How well do first-principles methods describe BaSm2PtO5 (P4/mbm)?

Volume. In the lab it is 14.64 Å³/atom (diffraction). Calculations give 14.68 Å³/atom with DFT-r2SCAN and 15 Å³/atom with DFT-PBE.